DFT results

When ordered PdAs₀.₅P₁.₅ (space group P1, #1) is calculated with WC (remark: doubtful: it includes the strain energy of another functional's geometry), the mixing energy relative to PdAs₂ and PdP₂ in the C2/c structure is 16.33 meV/atom.
We ran GFN1-xTB (tight binding) on WMo₂TiSe₈ (space group P6̄m2, #187) and found that its average DOS within approximately ±0.4 eV of the Fermi level is 0.338 states/eV per atom.
When a (112̄0)-oriented MgPb₃ surface (space group P6̄m2, #187) (3.5 Å thick layer) is calculated with GGA-PBE, the WF is 3.89 eV.
When a (010)-oriented C54 titanium digermanide surface (space group Fddd, #70) (10.7 Å thick layer) is calculated with GGA-PBE, the WF is 4.54 eV.
When diamond cubic silicon is calculated with r²SCAN, the a is 5.449 Å, the theoretical density is 2.306 g/cm3, the mean NN distance is 2.360 Å and the avg. distance from Si to its 4 NNs is 2.360 Å. As measured, it has a = 5.431 Å (diamond cubic, 300 K) and a density of 2328 kg/m³ (diamond, 298 K).
When rhombohedral chromium(III) chloride (space group R3̄, #148) is calculated with rev-vdW-DF2, the average volume per atom is 21.8 Å³/atom. When CrCl3 (P3212) is measured, the volume is 22.60 Å³/atom (diffraction).
We ran LDA on AgCuNiSn (space group F4̄3m, #216) (remark: doubtful: it includes the strain energy of another functional's geometry) and found that its formation energy per atom is 0.06 eV/atom.
We ran HSE06@PBE on a nanosheet of ordered Sn₀.₅Ge₀.₅SSe (space group Pm, #6) (1L) (remark: doubtful) and found that its IP is 6.64 eV.
We ran r2SCAN0 on Sc₃InAl₂N₆ (space group P4mm, #99) and found that its theoretical largest gap near E_F is 2.507 eV and its theoretical occupied-unoccupied gap is 2.507 eV.
We ran r²SCAN on the (100) surface of PdNiGe (space group Pmn21) (5.8 Å film) and found that its WF is 4.70 eV.
When a (100)-oriented VCoSi surface (space group Pnma, #62) (11.9 Å thick layer) is calculated with GGA-PBE, the WF is 4.84 eV.
When a (100)-oriented TiVO₄ surface (space group Cmmm, #65) (9.7 Å thick layer) is calculated with r²SCAN, the average DOS within approximately ±0.2 eV of the Fermi level is 0.198 states/eV per atom, the spin polarization ratio near the Fermi energy is 99.24 % and the largest atomic spin magnetic moment is 1.058 Bohr magnetons.
When a (112̄0)-oriented ordered Si₀.₅Sn₀.₅ surface (space group P6₃mc, #186) (hydrogen-terminated film, 8.5 Å thick) is calculated with PET-OMAD-S (machine-learned potential), the E_surf with the bulk solid and H₂ molecules as reference states is 0.302 J m-2.
We ran GGA-PBEsol on the Bi_Sn defect (next to 6 Se) in Pb₄Sn₃S₂Se₅ (space group C2, #5) (1 out of 6) (remark: doubtful) and found that its substitution energy E_sub is 0.49 eV.
We ran GGA-PBE on a (110)-oriented zinc-blende ZnSe surface (space group F4̄3m, #216) (10.0 Å thick layer) (remark: doubtful: it includes the strain energy of another functional's geometry) and found that its E_surf is 0.39 J m-2. Experiment gives it a surface energy of 0.6 J/m² ((110) face, fracture energy, fracture experiments).
When a (100)-oriented CoPd₃Ni₂ surface (space group C2/m, #12) (6.4 Å thick layer) is calculated with LDA, the average DOS within approximately ±0.2 eV of the Fermi level is 1.400 states/eV per atom, the spin polarization ratio near the Fermi energy is -73.61 % and the largest atomic spin magnetic moment is 2.014 Bohr magnetons.